First-principles data

compound, symmetry, case, functional, remark, result, expt.
Ba2ZrNbO6, P4/mmm, -2.4% biaxial strain in the (100) plane, PET-OMAD-S (machine-learned potential), -, volume 13.6 Å³ per atom, -
InScO3, No. 12, -, PBEsol, -, mean distance d_avg of the 6 nearest atoms from the Sc site 2.133 Å, -
PVO4, Cmmm, "+2.4% biaxial strain in the (001) plane, other dimensions held", r²SCAN, -, highest spin magnetic moment among all atomic sites 1.325 μ_B, "unstrained PVO4 (Cmcm): ordered moment = 0.8 μB (for V, 2 K, neutron powder diffraction)"
Mo5Ta, No. 10, +3% uniaxial deformation along [010], EAM (force field), -, volume 16.1 Å³ per atom, -
ZrHfO4, No. 7, -1% (001) biaxial strain, PET-OMat-S (machine-learned potential), -, volume 11.3 Å³ per atom, -
Ni3Nb, No. 59, -, PBEsol, -, volume 11.9 Å³ per atom, volume = 12.44 Å³/atom (diffraction)
AlGa2In2As5, No. 160, +3% (0001) biaxial strain, PBEsol, -, perpendicular strain ε⊥ along the (0001) normal -1.574 %, -
PtPdCl4, No. 7, -, PBEsol, -, lowest Γ-point phonon frequency excluding acoustic modes (imaginary reported as negative) 37.78 cm-1, -
MnFeCo2Ni4, Pmm2, +2.25% biaxial strain in the (001) plane, PBEsol, -, volume 10.8 Å³ per atom, -
Al5GaAs6, No. 25, -, PBEsol, -, calculated minimum vertical band gap 1.317 eV, -
rocksalt LaS, No. 225, -, PBEsol, -, N(E) within ~0.2 eV of EF 0.585 states/eV per atom; ⟨vF⟩ 6.803 10⁵ m/s, -
AlGa2In3Sb6, No. 5, -, PBEsol, -, volume 31.6 Å³ per atom, -
Mg4SSe2Te, Cm, -, HSE03, -, calculated minimum vertical band gap 2.711 eV, -
3C-SiC, F-43m, +1% biaxial strain in the (001) plane, PBEsol, -, "E_strained − E_unstrained 2.598 meV per atom; average in-plane normal stress (+ tensile, − compressive) 4.163 GPa", -
Ti2CaSrO6, No. 121, external pressure of 6 GPa, PBE, -, calculated minimum vertical band gap 2.376 eV, -
ZnCdMg2O4, No. 123, -1.5% (100) biaxial strain, mBJ, -, calculated bandgap 2.09 eV, -
Sn8STe7, No. 47, -, PBE, -, calculated bandgap 0.00 eV, -
Mn6IrNiN2, P4/mmm, at 10 GPa, r²SCAN, -, volume 9.8 Å³ per atom, -
Sn2Mn4CN, No. 164, -, PBE, -, net magnetic moment μ 0.84 Bohr magnetons per atom, -
MgGeSi2N4, No. 82, -, PET-OMat-S (machine-learned potential), -, E_f -0.69 eV atom⁻¹, -
wurtzite AlN, -, -, MEAM (force field), -, C44 69.19 GPa, "C44 = 123 GPa (hexagonal, single crystal, extracted by fitting measured SAW data, surface acoustic wave velocities)"
TaHfSi4, No. 51, -, PBE, doubtful: it includes the strain energy of another functional's geometry, E_f -0.38 eV atom⁻¹, -
face-centered cubic Ni, -, -, SevenNet-0 (machine-learned potential), -, bulk modulus B 225 GPa, bulk modulus = 186 GPa (300 K)
inverse Heusler Mn2CoAl, F-43m, on the lattice of Mn2CoSi, LDA, doubtful, highest spin magnetic moment among all atomic sites 2.123 μ_B, -
CoRhNiAl3, P3m1, -, SevenNet-0 (machine-learned potential), -, Hill-averaged shear modulus GH 40.76 GPa; Hill Young's modulus EH 113.1 GPa; C11 249.1 GPa; C12 138.1 GPa; C13 121.2 GPa; C33 251.0 GPa, -
Zr2SrBaSe6, No. 187, fixed BaSrZr2S6 cell, PBE, -, average nearest-neighbor distance ⟨dNN⟩ 2.800 Å; mean distance d_avg of the 2 nearest atoms from the Se site 2.645 Å, -
OsBC, P-6m2, -, LDA, -, volume 9.0 Å³ per atom, -
CaCu5-type Co5La, No. 191, -, PBEsol, -, volume 13.8 Å³ per atom, volume = 14.96 Å³/atom (diffraction)
AgF, No. 221, -, MACE-MPA-0 (machine-learned potential), -, volume 14.1 Å³ per atom, AgF (Fm-3m): volume = 14.89 Å³/atom (diffraction)
WTa3C4, No. 15, -, RPBE, doubtful: it includes the strain energy of another functional's geometry, E_f -0.42 eV atom⁻¹, -
YCr2B6, Immm, -, LDA, -, N(E) within ~0.2 eV of EF 0.434 states/eV per atom, -
MgSiO3, No. 155, -, r²SCAN, -, electron effective mass 0.39 m_0, -